First-principles data

* BaCu₄FeLa₄O₁₃ in P4/m: r2SCAN+U shortest Cu–O bond length 1.86 Å, shortest Fe–O bond length 1.96 Å, shortest La–O bond length 2.47 Å, shortest Ba–O bond length 2.95 Å
* ZnSi(As₀.₆₂₅P₀.₃₇₅)₂ in I4̄2d, random mixed crystal: HSE06 calculated bandgap 1.8 eV
* stannite copper manganese tin selenide(103) in I4̄2m, half a layer of Cu termination above Se and Mn, from the bulk band edges: HSE06 electron affinity χ 5.0 eV
* heideite (FeS₄Ti₂), (001) surface plane, S termination above Ti: r2SCAN m_loc of the uppermost Ti sites 0.20 μ_B, m_loc of the uppermost Fe sites 3.06 μ_B
* 2H-WS2 in P63/mmc, Mo on W's site next to interstitial H: HSE06 M_tot (q = +1) 0 μ_B, M_tot (q = 0) 1 μ_B, M_tot (q = -1) 0 μ_B
* BaHfN₂(001) in P4/nmm, Ba termination above N, from the bulk band edges: HSE06 VBM depth below vacuum 2.4 eV
* Gd₄O₁₂Zr₃(111) in P1̄, O termination above O and O, from the bulk band edges: r2SCAN VBM depth below vacuum 6.4 eV
* germanium(II) sulfide (GeS) in Pmma, (103) surface plane, S termination above Ge, S and Ge: r2SCAN+rVV10 work function φ 5.4 eV [measured: GeS (Pnma): work function 5.32 eV (photoemission)]
* Cd₃MgO₄(110) in P4̄3m, MgCdO₂ termination above O, from the bulk band edges: HSE06 electron affinity χ 4.7 eV
* Ba₅Hf₄S₁₃(001) in I4/mmm, S termination above Ba, from the bulk band edges: HSE06 electron affinity χ 3.2 eV
* luzonite-type As₄Ga₃In, In on the Ga site, under the most favorable growth conditions for the defect: r2SCAN+rVV10 with HSE06 band edges formation energy in the 0 charge state with the Fermi level at the valence band maximum 0.03 eV
* Cr₅S₈(001) in C2/m, 2 S termination above 3 Cr and, on the other side, 2 S termination above 2 Cr: r2SCAN surface energy averaged over both terminations 0.85 J/m2, average isotropic surface stress (positive = tensile) 0.0 N/m